Compound, Symmetry, Case, Method, Remark, Result, observed
orthorhombic TiWO5 (titanium tungsten oxide), Pmn21, "(100)-oriented surface, 7.6-Å-thick slab", PBE, -, electron affinity (EA) 4.70 eV, -
orthorhombic VWN2 (vanadium tungsten nitride), Imm2, "(100)-oriented surface, 7.1-Å-thick slab", SevenNet-0 (machine-learned potential), -, surface energy γ 1.83 J m⁻², -
1T-VTe2, -, "2D sheet, 5-layer stack", PBE+D3(BJ), -, average DOS within approximately ±0.2 eV of the Fermi level 0.658 states/eV per atom; spin polarization ratio near the Fermi energy -2.64 %; maximum atom-resolved spin moment 0.694 μB, -
hexagonal TiSiC2, P63mc, -, LDA, -, me* 0.35 mₑ, -
hexagonal WSTe, P63mc, "2D sheet, 2-layer stack", PBE, doubtful, ionization energy 3.02 eV, -
anatase HfO2, -, "(100)-oriented surface, 4.0-Å-thick slab", r2SCAN, -, mean nearest-neighbor separation 1.964 Å; film thickness (nucleus to nucleus) 2.276 Å; minimum distance between any two atoms 1.915 Å, -
rhombohedral PbSnSSe, R3m, "(11-20)-oriented surface, 6.3-Å-thick slab", LDA, -, electron affinity (EA) 4.28 eV, -
monoclinic Al3Ga2P4Sb, Cm, -, PBE, -, direction-averaged hole mass mh (harmonic mean) 0.330 mₑ; ΔH_mix relative to Ga5P4Sb (Imm2) and Al5P4Sb (Imm2) 8.982 meV per atom, -
monoclinic IrNi3GeSi3, Pm, -, SevenNet-0 (machine-learned potential), doubtful: it relaxed to a cell whose proportions differ from the given one's by over 8%, Voigt–Reuss–Hill shear modulus 37.04 GPa; E_VRH 103.6 GPa; Poisson's ratio from the Hill-averaged bulk and shear moduli 0.398, -
tetragonal ZrTiN2 (zirconium titanium nitride), P4/mmm, -, PBEsol, -, V/N 10.7 Å3/atom, -
Sc2In2GaN5, R3m, "S substituting for N (next to 3 In and 3 Sc), 1 in 20", PBEsol, -, substitution energy E_sub 1.53 eV, -
rhombohedral ZnSiN2, R-3m, "(11-20)-oriented surface, 5.7-Å-thick slab", PBE, -, mean nearest-neighbor separation 1.842 Å; film thickness (nucleus to nucleus) 4.635 Å; minimum distance between any two atoms 1.741 Å, -
Ni2Au3Al3, P4mm, "(110) surface, 4.6 Å film", PBE, -, electron work function 4.54 eV, -
monoclinic Sn2Ge2Te3S3, P21, -, optB88-vdW, doubtful: it includes the strain energy of another functional's geometry, ΔHf -0.30 eV/atom, -
BN, P-6m2, "sheet, 5 layers", LDA, -, direction-averaged hole mass mh (harmonic mean) 1.862 mₑ, -
cubic Cu2O (copper oxide), Pn-3m, -, r2SCAN, -, longitudinal acoustic velocity (polycrystalline average) 4.698 km s⁻¹; polycrystalline transverse sound velocity 1.088 km s⁻¹; elastic-constant Debye temperature TD 158.3 K, "longitudinal speed of sound = 4.5 km/s (single crystal), Debye temperature = 181 K (from elastic constants)"